Calculated properties

LC-ωPBE run on Li3LaBi2 [P-3m1] finished: V/N = 23.7 Å³/atom; vs experiment: volume = 24.06 Å³/atom (200 K, diffraction)
PBEsol run on Nb2GaC [R-3m] finished: V/N = 14.3 Å³/atom